Calculated properties

## Sn₂Zr₃HfN₂ [P3m1, trigonal], Ti_Zr (site 1 of 3), 1 in every 12 substituted
r2SCAN results
lattice parameter a: 3.285 angstrom
c lattice constant: 14.56 angstrom
⟨d⟩ from the doped site to its 3 NNs: 2.127 angstrom
volume change per atom: -0.949 %

## GaPSe₄ [P4̄2c, tetragonal]
r2SCAN+D3(BJ) results
lattice parameter a: 6.101 angstrom
c lattice constant: 8.892 angstrom

## niobium diselenide (NbSe₂) [P6̄m2, hexagonal], Sn_Se (site 4 of 4), 1 in every 24 substituted
rVV10 results
lattice parameter a: 3.495 angstrom
c lattice constant: 25.56 angstrom
⟨d⟩ from the doped site to its 3 NNs: 3.059 angstrom
volume change per atom: -0.423 %

## yttrium indium oxide (YInO₃) [P6₃cm, hexagonal], Li_In, 1 in every 6 substituted
HSE06 results
lattice parameter a: 6.261 angstrom
c lattice constant: 12.20 angstrom
⟨d⟩ from the doped site to its 5 NNs: 2.128 angstrom
volume change per atom: -0.706 %

## ZnPdRhY [F4̄3m, cubic]
r2SCAN results
lattice parameter a: 6.475 angstrom
density: 8.898 g/cm3
mean distance to the closest neighbouring atom: 2.804 angstrom
minimum nearest-neighbour distance: 2.804 angstrom

## Zr₄HfCN₄ [I4mm, tetragonal], Ti_Zr (site 3 of 4), 1 in every 20 substituted
r2SCAN results
lattice parameter a: 3.245 angstrom
c lattice constant: 22.94 angstrom
⟨d⟩ from the doped site to its 6 NNs: 2.252 angstrom
volume change per atom: -0.739 %

## Ta2NbN3 [P63/mmc], Ti substituting for Ta, 1 in 16
r2SCAN results
lattice parameter a: 2.912 angstrom
c lattice constant: 17.55 angstrom
⟨d⟩ from the doped site to its 6 NNs: 2.195 angstrom
volume change per atom: -0.347 %

## langasite-type Ca₃Al₃Si₂NbO₁₄, In_Al, 1 in every 6 substituted
HSE06 results
lattice parameter a: 8.088 angstrom
c lattice constant: 4.974 angstrom
⟨d⟩ from the doped site to its 4 NNs: 2.062 angstrom
volume change per atom: 3.080 %

## C15 Fe₂Hf
r2SCAN results
lattice parameter a: 7.029 angstrom
observed: a = 7.028 Å (C15, 298 K)

## ZnLa₂BaO₅ [I4/mcm, tetragonal], Ca_Ba, 1 in every 4 substituted
HSE06 results
lattice parameter a: 6.884 angstrom
c lattice constant: 11.57 angstrom
⟨d⟩ from the doped site to its 10 NNs: 2.933 angstrom
volume change per atom: -0.386 %

## C14 Mn₂Hf, vanadium substitutional on Hf, 1 in every 12 substituted
r2SCAN results
remark: doubtful
lattice parameter a: 4.901 angstrom
c lattice constant: 8.180 angstrom
⟨d⟩ from the doped site to its 16 NNs: 2.888 angstrom
volume change per atom: -0.358 %

## GaTaO4 [I41md], Hf substituting for Ta, 1 in 8
r2SCAN results
lattice parameter a: 6.574 angstrom
c lattice constant: 6.071 angstrom
⟨d⟩ from the doped site to its 6 NNs: 2.070 angstrom
volume change per atom: 0.768 %

## In₆Co [P4/mmm, tetragonal], Ge_In (site 2 of 3), 1 in every 24 substituted
r2SCAN results
lattice parameter a: 4.423 angstrom
c lattice constant: 8.165 angstrom
⟨d⟩ from the doped site to its 12 NNs: 3.266 angstrom
volume change per atom: -1.228 %

## CaRb₂Br₄ [C2/m, monoclinic], Se_Br (next to 2 Ca), 1 in every 20 substituted
HSE06 results
lattice parameter a: 14.38 angstrom
lattice constant b: 4.411 angstrom
c lattice constant: 9.212 angstrom
⟨d⟩ from the doped site to its 2 NNs: 2.958 angstrom
volume change per atom: 0.508 %

## SnAuAgBaSe₄ [C2, monoclinic]
r2SCAN results
lattice parameter a: 10.26 angstrom
lattice constant b: 8.515 angstrom
c lattice constant: 7.022 angstrom

## AlAgBaGe₂ [I4̄m2, tetragonal]
r2SCAN results
lattice parameter a: 4.561 angstrom
c lattice constant: 10.88 angstrom
density: 6.123 g/cm3
mean distance to the closest neighbouring atom: 2.814 angstrom
average distance from Al to its 4 nearest neighbors: 2.684 angstrom

## zinc(II) oxide (ZnO) [I4cm, tetragonal], Ni_Zn, 1 in every 16 substituted
r2SCAN results
lattice parameter a: 6.402 angstrom
c lattice constant: 5.154 angstrom
⟨d⟩ from the doped site to its 4 NNs: 1.971 angstrom
volume change per atom: -0.243 %

## ZnSr₂O₂I₂ [C2/m, monoclinic], Sb_Zn, 1 in every 6 substituted
HSE06 results
lattice parameter a: 11.85 angstrom
lattice constant b: 4.176 angstrom
c lattice constant: 8.612 angstrom
⟨d⟩ from the doped site to its 2 NNs: 2.126 angstrom
volume change per atom: 1.440 %

## Nb₂Cu₃O₈ [P1̄, triclinic], Co_Nb, 1 in every 4 substituted
PBEsol results
remark: not the ground state
lattice parameter a: 5.145 angstrom
lattice constant b: 5.323 angstrom
c lattice constant: 5.878 angstrom
⟨d⟩ from the doped site to its 6 NNs: 1.899 angstrom
volume change per atom: -4.050 %

## In₃Sr₇O₂ [P2/m, monoclinic], Sn_In (next to 2 In and 10 Sr), 1 in every 6 substituted
r2SCAN results
lattice parameter a: 5.115 angstrom
lattice constant b: 5.267 angstrom
c lattice constant: 12.91 angstrom
⟨d⟩ from the doped site to its 12 NNs: 3.612 angstrom
volume change per atom: -0.552 %

## CdZnTe2 [R3m]
PBEsol results
lattice parameter a: 4.431 angstrom
c lattice constant: 87.44 angstrom

## Cu₃LaO₄ [Pm3̄n, cubic]
r2SCAN results
lattice parameter a: 5.742 angstrom

## open-framework silicon (Si24) [Cmcm, orthorhombic]
r2SCAN results
lattice parameter a: 3.832 angstrom
lattice constant b: 10.72 angstrom
c lattice constant: 12.69 angstrom
observed: a = 3.815, b = 10.684, c = 12.628 Å (single crystal, 100 K, single-crystal X-ray diffraction, on the paper's own axes)

## NiCo₅Mn₂ [Cmmm, orthorhombic], Zn_Mn, 1 in every 8 substituted
PBEsol results
remark: doubtful
lattice parameter a: 6.935 angstrom
lattice constant b: 6.931 angstrom
c lattice constant: 3.462 angstrom
⟨d⟩ from the doped site to its 12 NNs: 2.484 angstrom
volume change per atom: 1.636 %